formula  symmetry  case  experiment  method  remark  result
O3 Ti1 Tl2  Cmcm, #63  -  -  PBE  -  E<sub>f</sub> -1.91 eV atom⁻¹
Hf3 La1 N5  Cmcm, #63  -  -  PBE  -  density 10.31 g/cm3; energy above the convex hull of competing phases -93 meV/atom; energy of cohesion 7.15 eV atom⁻¹
AgAlO2  I-42d  -  AgAlO2 (β, cristobalite type): band gap = 2.95 eV  PBE  -  computed band gap 0.69 eV
La3 Sb1  Pm-3m, #221  -  -  PBE  -  E<sub>f</sub> -0.62 eV atom⁻¹
LiAlSe2 (lithium aluminum selenide)  P2_12_12_1  -  LiAlSe2 (Pna21): band gap = 3.6 eV (powder, optical band gap)  HSE06  -  computed lowest direct bandgap 3.96 eV
Dy2 Mn1 O7 Sb1  Imma, #74  -  -  r²SCAN+U  4f moments left out; the magnetic order is undecided  largest atomic magnetic moment 3.42 μ_B; saturation magnetization 0.00 T; energy gain of the FM state over the most stable alternative spin configuration -1 meV per magnetic atom
sodium diselenide (Na<sub>2</sub>Se<sub>2</sub>)  P6<sub>3</sub>/mmc, #194  -  formation enthalpy = -193.9 kJ/mol for NaSe, or -1.005 eV/atom (reaction calorimetry in liquid ammonia)  r²SCAN+rVV10  -  E<sub>f</sub> -0.99 eV atom⁻¹
Ga3 Pt2 Zn1  P-4m2, #115  -  -  r2SCAN  -  total magnetic moment per atom 0.00 μ_B/atom
ordered Rb<sub>0.5</sub>Na<sub>0.5</sub>BO<sub>2</sub>  P2<sub>1</sub>/m, #11  -  -  r²SCAN+rVV10  -  total magnetic moment per atom 0.00 μ_B/atom
Ra2GaO3Cl  P4/nmm  -  -  r2SCAN  -  computed band gap 1.89 eV
pyrochlore Pt<sub>2</sub>In<sub>2</sub>O<sub>7</sub>  -  -  -  r2SCAN  -  computed band gap 2.74 eV
I2 La10 Pb5  Cm, #8  -  -  r2SCAN  -  atomic volume 34.1 Å^3/atom
Ni2In-type rubidium sulfide  P6<sub>3</sub>/mmc, #194  -  Rb2S (C1, Fm-3m): density = 2.912 g/cm³; Rb2S (antifluorite, Fm-3m): cohesive energy = 189 kcal/mol  r2SCAN  -  density 3.44 g/cm3; energy above the convex hull of competing phases 56 meV/atom; energy of cohesion 2.64 eV atom⁻¹
Pd2 Y1  Fd-3m, #227  -  -  r2SCAN  -  total magnetic moment per atom 0.00 μ_B/atom
Cr1 F4 Sr1  I4/mcm, #140  -  -  PBE  -  E<sub>f</sub> -3.10 eV atom⁻¹
Cs2MnF4  I4/mmm  -  -  r²SCAN+U  -  total magnetic moment per atom 0.00 μ_B/atom
Ag1 Au2 Cl6 Lu1  P-1, #2  -  -  r2SCAN  -  density 5.69 g/cm3; energy above the convex hull of competing phases 37 meV/atom; energy of cohesion 3.43 eV atom⁻¹
Cd2 H2 Pt1 Rh1  P4/mmm, #123  -  -  r2SCAN  -  computed band gap 0.00 eV
KScIr4P4  P4/mmm  -  -  r2SCAN  -  E<sub>f</sub> -0.76 eV atom⁻¹
As1 O2 Tl1  Cc, #9  -  -  HSE06+D3  -  computed lowest direct bandgap 3.40 eV; density 7.11 g/cm3; energy above the convex hull of competing phases 2 meV/atom
Pd2 Pt13 Th3 U2  C2/m, #12  -  -  r²SCAN+rVV10  -  total magnetic moment per atom 0.00 μ_B/atom
C4 La3 Ru1  Immm, #71  -  -  PBE  -  computed band gap 0.00 eV
Eu1 K1 Na1 Nb1 O5  P4/nmm, #129  -  -  PBEsol  -  f-electron excitation energy to the unoccupied bands in the Hubbard-I approximation 8.3 eV
Li5 N2 Ni1  P6/mmm, #191  double counting: following, kelvin: 600  -  PBEsol+DMFT at 600 K  -  magnetic-ion PDOS normalized to the total DOS at the poorer DMFT gap edge (0 when the gap is absent or determined by a wide band) 46 %
Lu1 Pa1 Pt2  P2<sub>1</sub>/m, #11  -  -  r2SCAN  -  total magnetic moment per atom 0.00 μ_B/atom
In2 Ni7 O26 Si8  P1, #1  -  -  r2SCAN  -  computed band gap 2.44 eV
calcium perrhenate (CaRe<sub>2</sub>O<sub>8</sub>)  P-3m1, #164  -  -  optB86b-vdW  -  atomic volume 16.3 Å^3/atom
cotunnite-type ZrO2  Pnma  start: r²SCAN  ZrO2 (phase not stated): band gap = 5.6 eV (nominal reported gap)  GW (G₀W₀@r²SCAN)  -  computed band gap 4.65 eV
Ra2NdFeO5  P21/c  -  -  r²SCAN+U  -  atomic volume 18.3 Å^3/atom
Ta2Mn3Ni  P4/mmm  -  -  r2SCAN  -  total magnetic moment per atom 0.79 μ_B/atom
Au1 Cs1 O1  I4/mmm, #139  -  -  HSE06  -  computed lowest direct bandgap 2.47 eV
B3 C3 Y1  Pm-3n, #223  -  -  PBE  -  atomic volume 7.9 Å^3/atom